DFT results

Formula & Space group & Case & Method & Remark & Result & experiment \\
\hline
NiBaS$_{2}$ & P4/nmm & +1% axial strain in the [110] direction & vdW-DF2 & - & cell volume per atom 23.9 Å³ per atom & unstrained NiBaS2 (P4/nmm): volume = 21.82 Å³/atom (diffraction) \\
BaNi2GaSi & I4mm & - & LDA & - & formation enthalpy -0.46 eV per atom & - \\
Al$_{2}$Cu$_{4}$Pt & R3m & -1.6% axial strain in the [0001] direction & PBE & - & average DOS within approximately ±0.2 eV of the Fermi level 0.327 states/eV per atom; E(ε) − E(0) 2.088 meV/atom; uniaxial tensile stress (negative in compression) -3.361 GPa & - \\
GaBiLi$_{2}$O$_{4}$ & P-3m1 & - & mBJ & doubtful & reciprocal of the direction-averaged inverse hole effective mass 4.535 m_e & - \\
Ni2Cu3Al & Pm & -1.2% biaxial strain in the (001) plane & PET-OMat-S (machine-learned potential) & - & cell volume per atom 11.7 Å³ per atom & - \\
W6ZnSiTe6 & P-6 & - & PBE & - & cell volume per atom 24.0 Å³ per atom & - \\
BaS & Fm-3m & cell parameters taken from PbS & PBE & without LO-TO splitting & highest-frequency Γ mode without LO–TO splitting 201 1/cm & unstrained BaS (NaCl type, Fm-3m): zone-centre TO phonon = 158 cm⁻¹ \\
GaBNP & P-6m2 & cell parameters taken from AlBNP & SCAN & - & calculated bandgap energy 0.86 eV & - \\
ordered Hf$_{0.5}$Ti$_{0.5}$Si$_{2}$ & Amm2 & - & SevenNet-0 (machine-learned potential) & - & softest optical mode frequency at q = 0 (negative if unstable) 86.64 1/cm & - \\
ordered InP$_{0.5}$Sb$_{0.5}$ & R3m & - & PBEsol & - & cell volume per atom 29.8 Å³ per atom & - \\
Sn$_{3}$GeSi$_{3}$ & Cm & strained +0.75% in shear between [001] and [010] & PET-OMAD-S (machine-learned potential) & - & E(ε) − E(0) 0.137 meV/atom; τ 0.223 GPa & - \\
ordered Ge$_{0.5}$Si$_{0.5}$O$_{2}$ & Cmmm & uniaxial [100] strain of +2%, laterally clamped & rigid-ion Morse (force field) & - & E(ε) − E(0) 4.815 meV/atom; uniaxial tensile stress (negative in compression) 8.378 GPa & - \\